Calculated properties

| Formula | Symmetry | Case | Functional | Remark | Highest phonon wavenumber at q = 0 (without LO–TO splitting) [cm-1] | expt. |
|---|---|---|---|---|---|---|
| Ta-W-Ir-Cu compound TaWIr₃Cu | R3m, rhombohedral | - | MACE-MPA-0 (machine-learned potential) | without LO-TO splitting | 348 | - |
| MoSSe | P6̄m2, hexagonal | - | PBE+D3(BJ) | without LO-TO splitting | 456 | MoSSe (P3m1): highest zone-centre phonon 442 cm⁻¹ (film, 1 layer, 10 K, Raman) |
| B2 RuSc | - | +2% (111) biaxial strain | PET-OMAD-S (machine-learned potential) | without LO-TO splitting | 221 | - |
| W2MoO9 | Cmmm | - | PET-MAD-S 1.6 (machine-learned potential) | without LO-TO splitting | 924 | - |
| ordered Ge₀.₁₂₅Si₀.₈₇₅ | Pmm2, orthorhombic | 2 GPa | Tersoff (force field) | without LO-TO splitting | 546 | - |
| lead scandium telluride (PbSc₂Te₄) | R3̄m, rhombohedral | - | rVV10 | without LO-TO splitting | 223 | - |
| CaInAs | P63/mmc | - | MACE-MPA-0 (machine-learned potential) | without LO-TO splitting | 194 | - |
| Cd₂Mg₂SeTe₃ | Fmm2, orthorhombic | +1.6% (001) biaxial strain | DFT-PBEsol | without LO-TO splitting | 266 | - |
| cadmium zinc manganese oxide (CdZnMn₄O₈) | F222, orthorhombic | - | MACE-MPA-0 (machine-learned potential) | doubtful; without LO-TO splitting | 634 | - |
| Fe2Co3Pt3 | P4mm | - | PET-OMat-S (machine-learned potential) | without LO-TO splitting | 241 | - |
| CsAsF₆ | R3̄, rhombohedral | lattice parameters set to CsSbF₆ values | DFT (LDA) | without LO-TO splitting | 672 | - |
| WC-type NbN | - | biaxially strained by +1.5% in the (112̄0) plane, cell otherwise fixed | SevenNet-l3i5 (machine-learned potential) | without LO-TO splitting | 511 | - |
| chalcopyrite CdSiAs₂ | I4̄2d, tetragonal | +4.5% (001) biaxial strain | PET-OMat-S+D3(BJ) (machine-learned potential) | without LO-TO splitting | 379 | - |
| GeS₂ | Pa3̄, cubic | - | DFT-PBE | without LO-TO splitting | 271 | - |
| indium gallium aluminum antimonide (In₂Ga₂AlSb₅) | R3m, rhombohedral | - | DFT (r2SCAN) | without LO-TO splitting | 317 | - |
| Al₂NP | P3m1, trigonal | +4.5% [0001]/[11̄00] shear strain | DFT (LDA) | without LO-TO splitting | 655 | - |
| ordered Cs₀.₅Rb₀.₅Au | P4/mmm, tetragonal | - | PET-OMat-S (machine-learned potential) | without LO-TO splitting | 80 | - |
| rubidium calcium indium phosphide (RbCaInP₂) | P4̄m2, tetragonal | +2.4% (001) biaxial strain | DFT-PBEsol | without LO-TO splitting | 307 | - |
| ThGeO₄ | I4₁/amd, tetragonal | - | DFT-PBEsol | without LO-TO splitting | 804 | - |
| MnP-type NiSi | - | +2.4% strain along the [001] axis, no transverse cell relaxation | CHGNet 0.3.0 (machine-learned potential) | doubtful: it relaxed to a cell whose proportions differ from the given one's by over 8%; without LO-TO splitting | 276 | NiSi (Pnma): highest zone-centre phonon 398 cm⁻¹ (film, Raman scattering at room temperature) |
| CoSe | P63/mmc | -3.6% uniaxial strain along [0001] | PET-OMat-S (machine-learned potential) | without LO-TO splitting | 269 | - |
| trigonal Te | - | +1% (0001) biaxial strain | CHGNet 0.3.0 (machine-learned potential) | doubtful: it relaxed to a cell whose proportions differ from the given one's by over 8%; without LO-TO splitting | 137 | unstrained Te (P3221): highest zone-centre phonon 141 cm⁻¹ (Raman at room temperature) |
| In3GaSe3S | P3m1 | - | r2SCAN+rVV10 | without LO-TO splitting | 283 | - |
| 2H-MoTe2 | P63/mmc | +2% biaxial strain in the (0001) plane | DFT (LDA) | without LO-TO splitting | 288 | unstrained MoTe2 (P63/mmc): highest zone-centre phonon 290 cm⁻¹ (micro-Raman) |